First-principles data

1. stannite Cu2ZnSnS4, Re substituting for Sn, 1 in 5: mBEEF net spin magnetic moment per cell 0.999 μB, largest atomic spin magnetic moment 0.583 μB
2. trigonal Cd5ZnSe2Te4 [No. 156], arsenic-on-tellurium substitution (AsTe) (site 2 of 4), 1 in 16: HSE calculated highest occupied to lowest unoccupied eigenvalue gap 0.000 eV
3. trigonal ordered CaAuP0.5Sb0.5 [No. 156], neutral calcium-site vacancy (VCa) (site 2 of 2), 24-atom cell: vdW-DF-cx (remark: doubtful) density of states within about 0.4 eV of the Fermi energy 0.304 states/eV per atom
4. Mg8In [I4/mmm], neutral Mg vacancy (next to 1 In and 11 Mg), 27-atom cell: r²SCAN density of states within about 0.4 eV of the Fermi energy 0.397 states/eV per atom
5. tetragonal AgGaS2, niobium-on-gallium substitution (NbGa), 1 in 8: r2SCAN0 calculated highest occupied to lowest unoccupied eigenvalue gap 2.098 eV, net spin magnetic moment per cell 2 μB, largest atomic spin magnetic moment 1.290 μB
6. wolframite InNbO4, iron-on-indium substitution (FeIn), 1 in 4: GGA-PBEsol net spin magnetic moment per cell 5 μB, largest atomic spin magnetic moment 3.844 μB
7. hexagonal U3PdPt2In3 [No. 174]: HSE density of states within about 0.4 eV of the Fermi energy 0.440 states/eV per atom, spin polarisation of the electronic states near the Fermi level 8.43 %, largest atomic spin magnetic moment 2.124 μB
8. hexagonal ordered ScTe0.5S0.5 [No. 194]: r²SCAN density of states within about 0.4 eV of the Fermi energy 0.403 states/eV per atom
9. rhombohedral La2RuNi3 [No. 166]: r2SCAN-L density of states within about 0.4 eV of the Fermi energy 0.795 states/eV per atom
10. tetragonal MnFe2ZnN [No. 123], neutral iron on the zinc site (FeZn), 30-atom cell: GGA-PBEsol density of states within about 0.4 eV of the Fermi energy 0.964 states/eV per atom, spin polarisation of the electronic states near the Fermi level -19.79 %, net spin magnetic moment per cell 28.16 μB, largest atomic spin magnetic moment 3.057 μB
11. monoclinic FeCu3Sb4Te4 [No. 6]: PET-OMat-S (machine-learned potential) (remark: not the ground state) V/N 29.3 A^3/atom
12. monoclinic ordered RbInSe1.5S0.5 [No. 6]: MN15 calculated band gap E_g 3.02 eV
13. tetragonal BaTiPt [No. 129]: HSE calculated band gap E_g 0.00 eV
14. trigonal In2AlAs3 [No. 164], neutral aluminum on the arsenic site (AlAs) (next to 6 In), 24-atom cell: LDA density of states within about 0.4 eV of the Fermi energy 0.421 states/eV per atom
15. monoclinic LiFeSn2O6(001) slab [No. 15], 11.0 Å film: HSE (remark: not the ground state) ionization potential 7.49 eV
16. cubic TiIrZn2(110) slab [No. 216], 10.8 Å film: optPBE-vdW (remark: doubtful: the cell's symmetry or starting geometry may have kept it from a lower structure) work function Φ 4.55 eV
17. cubic TaIrGe [No. 216]: HSE12s calculated band gap E_g 1.62 eV; vs measured: band gap = 1.64 eV (cubic half-Heusler (LiAlSi-type), ceramic, 300 K, UV-vis diffuse reflectance)
18. monoclinic Mg2C3(010) slab [No. 12], 14.0 Å film: LDA ionization potential 4.44 eV
19. orthorhombic NbWMoCo5 [No. 38]: GGA-PBEsol density of states within about 0.4 eV of the Fermi energy 1.078 states/eV per atom, spin polarisation of the electronic states near the Fermi level 1.45 %, largest atomic spin magnetic moment 0.455 μB
20. triclinic MoO3 [No. 1], neutral oxygen-site vacancy (VO) (site 3 of 12), 32-atom cell: r²SCAN average displacement of first-nearest-neighbor atoms away from the defect site 0.409 angstrom, maximum host-atom displacement 0.768 angstrom
21. orthorhombic ordered Cd0.5Zn0.5Se0.5Te0.5 [No. 24], antimony-on-selenium substitution (SbSe) (site 2 of 2), 1 in 8: PET-OMat-S (machine-learned potential) substitutional energy 1.71 eV
22. monoclinic Pb3Zn2S2Te3 [No. 8], neutral tellurium-site vacancy (VTe) (site 2 of 3), 30-atom cell, from the pure elements: mBEEF (remark: doubtful: it includes the strain energy of another functional's geometry) formation energy E_f 1.51 eV
23. tetragonal Ni2AuSn [No. 139], arsenic-on-tin substitution (AsSn), 1 in 8: HSE (remark: doubtful) density of states within about 0.4 eV of the Fermi energy 0.350 states/eV per atom
24. tetragonal BaAu2GaGe(100) slab [No. 129], 4.6 Å film: HSE12s+SOC (remark: doubtful) work function Φ 2.96 eV
25. MgCd2O3 [Cc], (010) surface, 5.2 Å film: r²SCAN electron affinity 3.98 eV
26. tetragonal ordered Ta0.5Nb2.5In [No. 139]: GGA-PBEsol polycrystalline longitudinal sound velocity 4.981 km s⁻¹, v_t (polycrystal) 2.580 km s⁻¹, θ_D from the mean sound velocity 325.9 K
27. Ir2In3, (0001) film, about 11 Å thick, with Ga for the outermost In: r²SCAN work function Φ 4.97 eV
28. rhombohedral CaPd2NiGa4(10-10) slab [No. 166], 4.8 Å film: HISS density of states within about 0.2 eV of the Fermi energy 0.392 states/eV per atom
29. tetragonal MoRu3Si2(110) slab [No. 123], 8.1 Å film: HSE (remark: doubtful: it includes the strain energy of another functional's geometry) surface formation energy 2.46 J/m^2
30. cubic BaSrTiSnO6 [No. 216]: AM05+U K_0 164 GPa
31. orthorhombic RbSnCl3 [No. 38]: rev-vdW-DF2 direction-averaged hole mass m_h (harmonic mean) 0.100 m0
32. hexagonal Nb3Se4 [No. 176], bromine-on-selenium substitution (BrSe) (6-fold site), 1 in 24: r²SCAN unit cell dimension a 10.15 angstrom, length of lattice vector c 3.480 angstrom, mean distance between the dopant and its 6 nearest neighbours 2.825 angstrom, relative change in volume per atom 0.781 %